Crystal & Space group & Case & observed & Theory & Remark & Result \\
\hline
AuIn2Sn2Sb & R3m & - & - & rev-vdW-DF2 & - & mean atomic volume 29.1 Å3/atom \\
CdAl$_{4}$As$_{4}$S & R3m & - & - & DFT-PBEsol & - & formation energy per atom -0.49 eV per atom \\
B2 TiAl & - & - & - & PET-OMAD-S (machine-learned potential) & - & energy relative to the P3m1 phase -194.6 meV/atom \\
Co$_{2}$Cu$_{2}$Al & I4/mmm & - & - & SCAN & - & calculated bandgap energy 0.00 eV \\
CdZnSSe & Pmm2 & -1.6% (001) biaxial strain & Cd0.5Zn0.5S0.5Se0.5 (wurtzite, P63mc): band gap 2.43 eV (film, 300 K, optical transmission) & DFT-PBE & - & calculated smallest direct gap 0.858 eV \\
Ba$_{3}$ZrTi$_{2}$O$_{9}$ & Pmm2 & -2% uniaxial deformation along [001] & - & rigid-ion Morse (force field) & doubtful & strain energy per atom 4.100 meV/atom; uniaxial stress (+ tensile, − compressive) -4.974 GPa \\
ZnS & P3m1 & - & ZnS (10-layer polytype, P63mc): volume 19.76 Å³/atom (diffraction) & DFT-PBE & - & mean atomic volume 20.2 Å3/atom \\
Hf$_{2}$TiSiO$_{8}$ & I-4m2 & - & - & DFT-PBEsol & - & formation energy per atom -3.21 eV per atom \\
Co10B4CTe & I422 & -1% biaxial strain in the (001) plane & - & MACE-MPA-0 (machine-learned potential) & - & mean atomic volume 9.2 Å3/atom \\
Zn$_{5}$SSe$_{2}$Te$_{2}$ & R3m & - & - & DFT-PBE & doubtful: the differences between the cells may be largely numerical noise or rounding & directional harmonic mean hole mass ⟨1/m$_{h}$*⟩⁻¹ 0.201 m_0 \\
ScZnTl & P63/mmc & - & - & MACE-MPA-0 (machine-learned potential) & - & Voigt–Reuss–Hill shear modulus 43.00 GPa; Hill Young's modulus E$_{H}$ 108.3 GPa; C11 140.7 GPa; C12 56.51 GPa; C13 40.03 GPa; C33 125.7 GPa \\
SnSi$_{3}$O$_{8}$ & Immm & - & - & rigid-ion Morse (force field) & without LO-TO splitting & highest-frequency Γ mode without LO–TO splitting 1051 cm⁻¹ \\
Au$_{6}$CdZrSe$_{6}$ & R3 & 6 GPa & - & WC+SOC & - & calculated bandgap energy 0.00 eV \\
ZrTiS$_{2}$Se$_{2}$ & - & 2D sheet, +0.5% uniaxial strain along the shortest lattice vector & - & GFN1-xTB (tight binding) & - & strain energy per atom 0.157 meV/atom; uniaxial stress (tension positive) 0.233 N/m \\
ω-Zr & P6/mmm & - & Zr (Im-3m): volume 23.72 Å³/atom (diffraction) & DFT (LDA) & - & mean atomic volume 21.6 Å3/atom \\
Ba$_{2}$H$_{3}$NO$_{6}$ & P-62m & +1.2% (0001) biaxial strain & unstrained Ba2H3NO6 (P-62m): a = 6.907, c = 3.803 Å (single crystal, single-crystal X-ray diffraction) & DFT-PBEsol & - & a-axis length 6.974 angstrom; c lattice constant 3.730 angstrom; mass per unit volume 4.098 g/cm3; nearest-neighbor distance averaged over all atoms 1.372 angstrom; minimum first-shell distance around Ba 2.766 angstrom; longest Ba–neighbour distance in the first coordination sphere 3.049 angstrom \\